MACE-MPA-0 (machine-learned potential) gives tetragonal Hf2TiO6 (No. 139) (under 8 GPa pressure) a mean atomic volume of 10.1 Å³ per atom. PBE+U gives rhombohedral NaTi2Ni6O13 (No. 148) a mean atomic volume of 10.8 Å³ per atom. PBEsol predicts that orthorhombic Ta4Si3Ge (No. 47) has a mean atomic volume of 15.7 Å³ per atom. PET-OMat-S (machine-learned potential) gives rhombohedral BaAl2HfO6 (No. 146) a mean atomic volume of 11.5 Å³ per atom. PET-OMat-S (machine-learned potential) predicts that rhombohedral Pd3AgSn (No. 160) has a mean atomic volume of 17.7 Å³ per atom. PBE predicts that cubic perovskite CsPbBr3 (+2% axial strain in the [110] direction) has a mean atomic volume of 43.6 Å³ per atom. When unstrained CsPbBr3 (Pm-3m) is measured, the volume is 40.45 Å³/atom (diffraction). PBE gives MoSi2-type Hf2Cu (I4/mmm) (+2.4% uniaxial strain along [001]) a mean atomic volume of 19.0 Å³ per atom. In experiments on unstrained Hf2Cu (I4/mmm), the volume is 18.64 Å³/atom (diffraction). SevenNet-0 (machine-learned potential) predicts that SbHF2 (P4/mmm) has a mean atomic volume of 20.9 Å³ per atom. MACE-MPA-0 (machine-learned potential) gives CoZnO3 (R-3) a mean atomic volume of 9.7 Å³ per atom. PBE+U gives Sr4Mn6MoO16 (I-43m) a mean atomic volume of 17.8 Å³ per atom. r2SCAN gives orthorhombic Ag2CuSn (No. 31) (biaxial ε∥ = -1%, (001) plane) a mean atomic volume of 17.2 Å³ per atom. WC predicts that orthorhombic K4AgInH8 (No. 65) has a mean atomic volume of 19.3 Å³ per atom. PET-MAD-S 1.6 (machine-learned potential) predicts that spinel Ge3N4 has a mean atomic volume of 9.9 Å³ per atom. PBE predicts that ScGa3O6 (R3) (+1.5% uniaxial strain along [11-20]) has a mean atomic volume of 10.6 Å³ per atom. PET-OMat-S (machine-learned potential) gives trigonal AgCuAl (No. 156) (under 9 GPa pressure) a mean atomic volume of 14.1 Å³ per atom. MACE-MPA-0 (machine-learned potential) gives monoclinic In2GeSiO7 (No. 8) a mean atomic volume of 12.9 Å³ per atom.